Computed values

Q: What does r²SCAN, Reuss's bound at 300 K give for orthorhombic LiTi2N3 [Immm]?
A: The Reuss bulk modulus at 300 K by r2SCAN is 203.0 GPa.

Q: What does r²SCAN, Reuss's bound at 300 K give for monoclinic ZrW2N4 [Cc]?
A: The Reuss bulk modulus at 300 K by r2SCAN is 268.2 GPa.

Task: estimate the r²SCAN, Reuss's bound at 300 K result for orthorhombic CdAl2S4 [Imma].
Answer: Reuss bulk modulus at 300 K by r2SCAN 32.1 GPa
As measured, CdAl2S4 (I-4) has a bulk modulus of 44.6 GPa (powder, high-pressure X-ray diffraction).